Calculated properties

With GGA-PBEsol, we obtain for CdHg4SeTe4 in Imm2, orthorhombic a volume per atom of 33.2 A^3/atom.

Calculations on CuO8W2Y in P-1, triclinic with HSE yield a volume per atom of 13.0 A^3/atom. As measured, CuO8W2Y (P1) has a volume of 12.59 Å³/atom (diffraction).